First-principles data

crystal	space group	case	measured	method	computed band gap [eV]
In5N2As3	R3m	+1.6% uniaxial strain along [0001]	-	r2SCAN+D3(BJ)-ATM	0.00
cubic lanthanum titanium trioxide	Pm-3m	ε_biax = +2.4% in the (001) plane, all other strains zero	unstrained LaTiO3 (Pnma): band gap 0.1 eV (300 K, optical conductivity)	optB88-vdW	0.00